{"compound": "D019 trititanium aluminide", "system": "+1.2% biaxial strain in the (10-10) plane", "method": "EAM (force field)", "volume [Å^3/atom]": 17.4, "experimental value": "unstrained Ti3Al (P63/mmc): volume = 16.72 Å³/atom (300 K, diffraction)"}
{"compound": "Bi2FeO6Sr", "space_group": "No. 146", "system": "+3% uniaxial strain along [0001]", "method": "DFT-r2SCAN", "strain averaged over the two transverse directions [%]": -0.816}
{"compound": "InOS2Y", "space_group": "No. 129", "method": "DFT-PBEsol", "single-crystal elastic constant C33 [GPa]": 138.7, "single-crystal elastic constant C44 [GPa]": 25.70, "Voigt-Reuss-Hill Poisson ratio ν_VRH": 0.299, "vL (polycrystal) [km s⁻¹]": 5.208, "shear sound speed (polycrystalline) [km s⁻¹]": 2.786, "elastic Debye temperature θD [K]": 348.4}
{"compound": "Se8Sr6Ta", "space_group": "No. 225", "method": "SevenNet-0 (machine-learned potential)", "volume [Å^3/atom]": 32.0}